First-principles data

[GGA-PBEsol] CsGaS2-mC16: energy of formation = -1.09 eV per atom
[GGA-PBEsol] PdTeSe (space group P3m1): density of states within about 0.2 eV of the Fermi level = 0.439 states/eV per atom, mean Fermi velocity = 6.304 10⁵ m/s, Drude plasma energy (mean over directions) = 5.348 eV, Drude plasma energy (in the basal plane) = 5.590 eV, Drude plasma energy (along c) = 4.828 eV, resistivity times mean free path, ρλ (mean over directions) = 13.14 10⁻¹⁶ Ω m²
[GFN1-xTB (tight binding)] fcc Ir, biaxially strained by +0.8% in the (111) plane: energy relative to the unstrained cell = 2.387 meV/atom, mean in-plane stress, positive in tension = 2.875 GPa
[PBEsol0] ordered Mg0.5Zn0.5Se (space group P-4m2, no. 115) (remark: doubtful: it includes the strain energy of another functional's geometry): energy of mixing from ZnSe and MgSe in the F-43m structure = 14.33 meV/atom
[r²SCAN+SOC] LiCdAlS3 (space group Cm): mean electron mass = 0.30 electron masses
[HSE] Hg4Te3Se (space group P-43m): energy of formation = -0.27 eV per atom
[r²SCAN+D3(BJ)] Ca3Sb2S4Te2 (space group R-3m, no. 166), biaxially strained by +0.75% in the (0001) plane: volume = 26.3 Å³ per atom
[r²SCAN] Ge2Sn (space group I41/amd): calculated band gap = 0.00 eV
[N12] InPS2Se2 (space group P1, no. 1): mean electronic relative permittivity = 6.039, long-wavelength refractive index (mean over directions) = 2.458
[HSE] Ga3AlN2P2 (space group Cmm2, no. 35) (remark: without LO-TO splitting): top optical phonon = 558 cm⁻¹
[rVV10] V3MoS5Se3 (space group P3m1, no. 156), keeping the W3MoS5Se3 lattice: net moment = 0.22 μB per atom
[GGA-PBEsol] alpha-Cr2O3 (remark: not the ground state): lowest optical phonon at the zone centre (negative if imaginary) = 235.8 cm⁻¹
[HSE] tungsten aluminum oxide WAlO4 (space group C2/m, no. 12), biaxially strained by +2% in the (001) plane: longest distance from O to its first shell of neighbours = 2.039 Å, strain normal to the (001) plane = -1.868 %
[TM] Ge3C (space group P-3m1, no. 164): calculated band gap = 0.00 eV
[PET-OMAD-S (machine-learned potential)] β-PbO2 (space group P42/mnm), +2.4% biaxial strain in the (100) plane, other dimensions held (remark: without LO-TO splitting): top optical phonon = 546 cm⁻¹ [measured: unstrained PbO2 (P42/mnm): highest zone-centre phonon = 653 cm⁻¹ (Raman)]
[HSE] lithium zinc gallium sulfide LiZn2GaS4 (space group I-42m, no. 121): calculated band gap = 3.71 eV
[LDA (VWN)] intermetallic ScZrRhCu (space group F-43m, no. 216), biaxially strained by +0.75% in the (001) plane: density of states within about 0.2 eV of the Fermi level = 0.775 states/eV per atom, mean Fermi velocity = 3.793 10⁵ m/s
[r²SCAN+D4] GaAl3P3Sb (space group Pmm2, no. 25) (remark: doubtful): static permittivity = 10.7
[SG4] SrMg2Se3 (space group Immm): volume = 23.4 Å³ per atom
[HSE] stannite-type Cu2ZnGeSe4, ε = -3.6% along [100], all other strain components zero: calculated smallest direct gap = 0.943 eV, energy relative to the unstrained cell = 8.237 meV/atom, uniaxial stress, positive in tension = -3.367 GPa [measured: unstrained Cu2ZnGeSe4 (I-4): band gap = 1.38 eV (powder, diffuse reflectance)]
[r²SCAN+rVV10] intermetallic MnGa (space group P2_13, no. 198): density of states within about 0.2 eV of the Fermi level = 0.536 states/eV per atom, spin polarisation near the Fermi level = -67.36 %, largest spin moment on one atom = 3.364 μB
[GGA-PBEsol] LaTi2Si4 (space group I4/mmm): energy of formation = -0.60 eV per atom
[GGA-PBEsol] intermetallic Pd2NiSn (space group Fm-3m, no. 225), keeping the Pd2AgSn lattice: density of states within about 0.2 eV of the Fermi level = 0.665 states/eV per atom, mean Fermi velocity = 5.304 10⁵ m/s, largest spin moment on one atom = 0.000 μB
[GGA-PBEsol] yttrium indium oxide Y7InO12 (space group Pm, no. 6) (remark: doubtful): hole mass (harmonic mean over directions) = 2.223 m_e